Compound & Symmetry & System & Functional & Result & experimental value \\
\hline
Sc$_2$YLuO$_6$ & #31 & - & r2SCAN meta-GGA & enthalpy of formation -3.83 eV/atom & - \\
ScYS & #129 & - & r2SCAN meta-GGA & cell volume per atom 23.0 Å³/atom & - \\
Th$_2$SiP$_6$O$_{21}$ & #176 & - & r2SCAN meta-GGA & net spin moment 0.00 μB per atom & - \\
Hf$_5$Te$_4$ & #87 & - & r2SCAN meta-GGA & ⟨ε$_2$^inter⟩ (λ = 800–2500 nm) 31.1; mean absorption cross section per unit volume of a small sphere in water at wavelengths from 700 to 1350 nm 6.8 μm² per μm³; mean absorption cross section per unit volume of a small sphere in water at wavelengths from 400 to 700 nm 19.0 μm² per μm³ & - \\
rosiaite-type lead metaantimonate & - & start: r²SCAN & G₀W₀@r²SCAN & minimum direct G0W0 band gap (r2SCAN starting point) 4.45 eV; r2SCAN-based G0W0 direct–fundamental gap difference 0.46 eV & - \\
Be$_3$Pd$_2$Ru$_2$ & #139 & - & r2SCAN meta-GGA & cell volume per atom 11.3 Å³/atom & - \\
Cd$_2$Cs$_3$Cl$_7$ & #139 & - & HSE06 hybrid DFT & theoretical band gap 3.86 eV & Cd2Cs3Cl7 (Ruddlesden-Popper n=2, I4/mmm): optical gap = 4.7 eV (nanostructure, diffuse reflectance UV-vis) \\
LiNiO2 & C2/m & - & r2SCAN meta-GGA & cell volume per atom 8.3 Å³/atom & - \\